Simulation summary

Formula	Symmetry	Method	Bulk modulus [GPa]	observed
MoGa7In8F32	No. 2	r²SCAN	31	-
Ni3PtN	Pm-3m	r²SCAN	238	-
AlMg2LiO4	No. 26	r²SCAN	166	-
Ga4In4Zn5S17	No. 82	r²SCAN+rVV10	49	-
Sc3Mo2Si3	P63/mcm	r²SCAN	147	-
PbInTlRh	No. 20	r²SCAN	53	-
AgCuO2	R-3m	r²SCAN	151	AgCuO2 (C2/m): bulk modulus = 118.2 GPa (high-pressure X-ray powder diffraction to 36 GPa)
InZn2SbTe2	No. 44	r²SCAN+rVV10	48	-
Pb2Hf2Ge11O30	P-31m	r²SCAN+rVV10	228	-
V2CeO7	No. 205	r²SCAN+U	64	-
Ti3CoO7	No. 2	r²SCAN	187	-
Fe3NiAl4	P4/mmm	r²SCAN	143	-
MnZrB2O6	No. 148	r²SCAN+U	146	-
nevskite (bismuth monoselenide)	No. 164	r²SCAN+D4	33	-
Sn4NaK3O6	No. 146	r²SCAN+rVV10	28	-
LaCoSi	P4/nmm	r²SCAN	49	-
Ta2IrFeO8	No. 35	r²SCAN+U	235	-
Sc2SbS	No. 62	r²SCAN	83	-
Hf6BaN8	No. 162	r²SCAN	112	-
Be3W2Si	No. 63	r²SCAN	238	-
Al3ZnMg8Ag4Te16	No. 1	r²SCAN	41	-
Mo3UY24O48	No. 148	r²SCAN	153	-
FeB2	P21/m	r²SCAN	328	-
ordered Mg0.125Zn0.875O	No. 156	r²SCAN	147	-
InNaGeSe4	No. 82	r²SCAN+rVV10	23	-
Zr6In2C3S6	No. 162	r²SCAN	64	-
InAlN2	Pna21	r²SCAN+rVV10	177	-
Bi2Ru8Hf3Sc3	No. 221	GGA-PBEsol	192	-
NbSr2Rb3O6	No. 12	r²SCAN+rVV10	77	-
Ac2O3	Pbcn	r²SCAN	109	-
AgNa7Te4	No. 215	r²SCAN+rVV10	25	-
AlCoNb	No. 62	r²SCAN	131	-